Calculated properties

When NbPt5Pd2 (I4/mmm) is calculated with r²SCAN+D3(BJ), the D(E) averaged from about 0.4 eV below to about 0.4 eV above E$_F$ is 0.808 states/eV per atom.
When VMoS$_3$Te (P3m1) is calculated with HSE06, the highest spin moment of any atom is 1.224 μ_B.
We ran r²SCAN+D3(BJ)-ATM on W substituting for Mo (next to 5 Se and 1 Te) in NbMo3Se7Te (P1) (1 in 6) (remark: doubtful: it includes the strain energy of another functional's geometry) and found that its energy of substitution is 0.44 eV.
When a sheet of Li2PdI6 (P-31m) (1 layer) is calculated with PET-OMAD-S+D3(BJ) (machine-learned potential), the formation energy per atom is -0.84 eV/atom.
We ran OFR2 on AlCrGa$_2$O$_6$ (R3) and found that its net magnetic moment μ is 0.30 μ_B/atom.
When Ru substituting for Co (9-fold site) in Co5Sn7 (I4mm) (1 in 15) is calculated with r²SCAN, the unit-cell parameter a is 8.251 Å, the unit-cell edge length c is 6.210 Å, the average distance from the impurity site to the 9 nearest atoms is 2.642 Å and the atomic volume change ΔΩ/Ω$_0$ is 1.071 %.
When Zn$_2$Ni$_4$Y$_2$La (C2/m) is calculated with HSE06 (remark: doubtful: it includes the strain energy of another functional's geometry), the formation energy per atom is -0.42 eV/atom.
When Ta-site Zr (Zr$_{\mathrm{Ta}}$) in TaAs (I4$_1$md) (1 in 18) is calculated with HSE06 (remark: doubtful), the energy of substitution is -1.05 eV.
We ran PBEsol on a sheet of ZrSnTe2S2 and found that its D(E) averaged from about 0.4 eV below to about 0.4 eV above E$_F$ is 0.249 states/eV per atom.
In the lab, GeSe (Pnma) shows a volume of 22.57 Å³/atom (diffraction). We ran rev-vdW-DF2 on GeSe (Amm2) and found that its volume per atom is 24.0 Å^3/atom.
We ran HSE06 on CoFe$_3$Mn (1 1 0) (Imm2) (7.9 Å film) and found that its calculated band-gap energy is 0.00 eV.
When a (10$\bar{1}$1)-oriented film of Fe$_2$BaH$_6$ (about 9 Å thick (on the ordered crystal's own axes)) is calculated with r²SCAN, the work function Φ is 3.68 eV.
We ran r²SCAN on As-site Se (Se$_{\mathrm{As}}$) in ZnBa$_2$AsSb (P2$_1$/m) (12.5% Se) and found that its unit-cell parameter a is 7.879 Å, its length of lattice vector b is 4.631 Å, its unit-cell edge length c is 10.09 Å, its mean shortest interatomic distance from the doping site is 2.441 Å and its atomic volume change ΔΩ/Ω$_0$ is -0.402 %.
When GeTe (P4/m) is calculated with HSE12s, the calculated electronic gap between occupied and empty levels is 0.000 eV.
When SnZnBa$_2$ (P2$_1$/m) is calculated with PBEsol, the G$_{VRH}$ is 12.31 GPa, the E$_{Hill}$ is 31.39 GPa, the ν (Hill average) is 0.275, the polycrystalline longitudinal sound velocity is 2.737 km/s, the transverse sound velocity v$_t$ of the polycrystalline aggregate is 1.526 km/s and the elastic Debye temperature θ$_D$ is 153.2 K.
We ran HSE06 on a neutral Ir vacancy (V$_{\mathrm{Ir}}$) (5-fold site) in Sn$_4$PtIr$_3$La$_2$ (P$\bar{4}$m2) (30-atom cell) and found that its D(E) averaged from about 0.4 eV below to about 0.4 eV above E$_F$ is 0.518 states/eV per atom.